Calculated properties

DFT (LDA) run on (110)-oriented ordered Sn₀.₂₅Si₀.₂₅Ge₀.₅ surface (I4̄2d), 8.3 Å thick hydrogen-passivated film (remark: doubtful: it includes the strain energy of another functional's geometry) finished: E_surf with the bulk solid and H₂ molecules as reference states = 0.196 J/m2
DFT-PBEsol run on stishovite (SiO₂) finished: computed largest energy gap near the Fermi level = 5.319 eV, computed HOMO-LUMO energy gap ΔEHL = 5.319 eV [measured: optical gap = 8.75 eV (single crystal, 290 K, optical absorption threshold)]
HSE06@PBE run on Nb1 O5 Ta1 (P2₁/m), neutral tantalum-on-niobium antisite defect (TaNb), 28 atoms/cell finished: computed largest energy gap near the Fermi level = 3.800 eV, computed HOMO-LUMO energy gap ΔEHL = 3.800 eV
DFT-r2SCAN run on L12 La3In (Pm-3m), (111) surface, 11.7 Å film finished: workfunction = 3.07 eV
DFT-PBEsol run on Ag1 In3 (P6₃/mmc) finished: length of lattice vector a = 8.939 angstrom, unit cell dimension c = 3.010 angstrom
DFT-r2SCAN run on layered Cs₃Sb₂I₉ finished: ΔEf = -1.19 eV per atom
DFT-PBEsol run on (100)-oriented Cr1 Cu1 F4 surface (Cmmm), thickness t = 6.8 Å (remark: doubtful: so small a gap may close between the k-points) finished: computed energy band gap = 0.03 eV
PET-OMat-S (machine-learned potential) run on (101̄0)-oriented N3 Ti2 Zr1 surface (P3̄m1), thickness t = 5.3 Å finished: surface energy = 2.50 J/m2
DFT-PBE run on (100)-oriented O4 Si1 Ti1 surface (Cmmm), thickness t = 9.4 Å finished: surface energy = 0.69 J/m2
DFT-r2SCAN run on Al1 As1 Bi1 Ga1 (R3m) finished: cell volume per atom = 27.4 Å^3/atom
r2SCAN+rVV10 run on zinc-blende InSb (F-43m), (110) surface, 11.7 Å film (remark: doubtful: it includes the strain energy of another functional's geometry) finished: surface energy = 0.54 J/m2
DFT-PBEsol run on ordered Mg₀.₅Cd₀.₅SiAs₂ (I4̄) finished: density = 4.358 g/cm3, mean nearest-neighbor separation = 2.425 angstrom, length of lattice vector a = 5.895 angstrom, unit cell dimension c = 10.80 angstrom, average distance d_avg from Mg to the 4 nearest atoms = 2.602 angstrom, average distance d_avg from Cd to the 4 nearest atoms = 2.635 angstrom
WC run on PdNi3 (Pmmm), (110) surface, 4.1 Å film (remark: doubtful: it includes the strain energy of another functional's geometry) finished: surface energy = 2.27 J/m2
DFT-PBE run on (112̄0)-oriented Ba1 Hg1 O2 surface (R3̄m), thickness t = 8.4 Å finished: EA = 1.94 eV
DFT-r2SCAN run on Fe1 Ni1, film with its surfaces parallel to the (001) planes, slab thickness ca. 8 Å, Miller indices {311} referred to the underlying cubic lattice finished: N(E) within ~0.2 eV of EF = 0.663 states/eV per atom, spin polarisation near the Fermi level = -58.61 %, max. atomic spin moment ms = 3.103 Bohr magnetons
DFT-PBE run on WC-type TaAs finished: N(E) within ~0.2 eV of EF = 0.144 states/eV per atom